NaMgTlF$_4$ in I4mm | HSE06 hybrid DFT | calculated band gap: 4.8 eV
Ba$_2$Nb$_2$O$_7$ in C2/m, +3% uniaxial strain along [010], other dimensions held | DD-RSH-CAM | calculated band gap: 7.7 eV
AuPt$_3$ in Pmmm, on the lattice of RhPt3 | HSE12s | calculated band gap: 0.0 eV
Be2CdZnTe2Se2 in Pmm2 | HSE06 hybrid DFT | calculated band gap: 2.1 eV
CuSc$_2$ZrO in P4/mmm | DFT (PBEsol) | calculated band gap: 0.0 eV
Na$_3$InP$_2$O$_8$ in C2/m | BLYP | calculated band gap: 3.6 eV
LiNbTe$_2$ in P6$_3$/mmc | HSE06 hybrid DFT | calculated band gap: 0.9 eV
RbYIn$_2$Br$_6$ in R3, on the lattice of RbYIn2Cl6 | HSE06 hybrid DFT | calculated band gap: 3.2 eV
YSi$_2$TaO$_8$ in I$\bar{4}$ | HSE06 hybrid DFT | calculated band gap: 5.0 eV
MgGa$_2$ in Fd$\bar{3}$m | HSE06 hybrid DFT | calculated band gap: 0.0 eV
SnSi2 in Imm2, on the lattice of GeSi2 | HSE06 hybrid DFT | calculated band gap: 0.5 eV
Mg3CuZn2 in P4/mmm | HSE06 hybrid DFT | calculated band gap: 0.0 eV
BeZn$_2$STe$_2$ in P6$_3$mc, +3% biaxial strain in the (11-20) plane, other dimensions held | HSE06 hybrid DFT | calculated band gap: 1.2 eV
ordered GaAs$_{0.75}$Sb$_{0.25}$ in P3m1 | HSE06 hybrid DFT | calculated band gap: 0.3 eV [expt.: GaAs0.75Sb0.25 (alloy, F-43m): band gap 1.08 eV (film, 300 K, photoemission)]
Sr3Zn2P4 in C2/m, on the lattice of Ba3Zn2P4 | HSE06 hybrid DFT | calculated band gap: 0.5 eV
Cs$_2$KRbAu$_4$Se$_4$ in Imm2, -1% uniaxial strain along [100] | HSE06 hybrid DFT | calculated band gap: 2.6 eV
Zr$_2$TiS$_3$Se$_3$ in R3 | r2SCAN meta-GGA | calculated band gap: 0.5 eV
Sr$_2$Ni$_2$OSe$_2$F$_2$ in I4/mmm, at 12 GPa | DFT-LDA | calculated band gap: 0.0 eV
TaNb$_3$As$_4$O$_4$ in Cm | DFT (PBEsol) | calculated band gap: 0.0 eV
MgZn$_2$SeTe$_2$ in Imm2 | N12-SX | calculated band gap: 2.2 eV
ScLa in P$\bar{6}$m2 | HSE06 hybrid DFT | calculated band gap: 0.0 eV
CdCu in P4/mmm | HISS+SOC | calculated band gap: 0.0 eV
Pd3O8 in R-3 | HSE06 hybrid DFT | calculated band gap: 0.0 eV
ScPdCoIn in F$\bar{4}$3m | DFT-LDA | calculated band gap: 0.0 eV
KAuS in Cmcm | r2SCAN meta-GGA | calculated band gap: 2.4 eV
monoclinic fergusonite LuNbO$_4$, +1.6% uniaxial strain along [100] | HSE06 hybrid DFT | calculated band gap: 5.3 eV
YGa in Cmcm | rev-vdW-DF2 | calculated band gap: 0.0 eV
Ba$_3$Ti$_2$S$_7$ in I4/mmm | HSE06 hybrid DFT (remark: doubtful) | calculated band gap: 0.6 eV
ordered In$_{0.5}$Ga$_{0.5}$N in P$\bar{4}$m2, +1% biaxial strain in the (100) plane | TASK | calculated band gap: 1.0 eV [expt.: In0.5Ga0.5N (alloy, wurtzite, P63mc): band gap 1.75 eV (film, 295 K, optical absorption)]
SrAlSi in P4/nmm | HSE06 hybrid DFT | calculated band gap: 0.0 eV [expt.: SrAlSi (phase not stated): band gap 0 eV (a metal, no gap)]
Mg2Zn4S3Se3 in P2/m | HSE06 hybrid DFT | calculated band gap: 0.7 eV
ordered Mg$_{0.5}$Cd$_{0.5}$O in R3m, +3.6% biaxial strain in the (0001) plane, other dimensions held | B1WC | calculated band gap: 1.9 eV